DFT results

When GeMnPt (P-62c) is measured, the saturation moment per atom is 1.1 μB (powder, 1.8 K, SQUID magnetometry).
Task: estimate the GGA-PBE result for hexagonal GeMnPt [P6_3/mmc].
Answer: net moment 1.2 μB per atom

Q: What does r²SCAN give for monoclinic CoF5Mg [C2/c]?
A: The net moment is 0.0 μB per atom.

Q: What does r²SCAN give for orthorhombic CoO5SrY2 [Immm] (collinear AFM, moments changing sign from one (110) plane to the next)?
A: The net moment is 0.0 μB per atom.

Task: estimate the GGA-PBE result for Sc2RuBiO6 [R3] (-1.5% biaxial strain in the (0001) plane).
Answer: net moment 0.1 μB per atom

In the lab, Fe3Ge (Pm-3m) shows a saturation moment per atom of 1.65 μB (cubic L1_2 (ε1), 0 K).
Task: estimate the r²SCAN result for Fe3Ge [Pm-3m].
Answer: net moment 2.0 μB per atom

Q: What does GGA-PBE give for tetragonal Fe2NiRu [P4/mmm] (pressurized to 15 GPa)?
A: The net moment is 1.3 μB per atom.

Q: What does PBE+D2 give for trigonal AlCoNi [P3m1]?
A: The net moment is 0.5 μB per atom.

Experiment gives Co (Fm-3m) a saturation moment per atom of 1.7 μB (fcc, bulk phase value).
Task: estimate the GGA-PBE result for cubic Co [Fm-3m].
Answer: net moment 1.6 μB per atom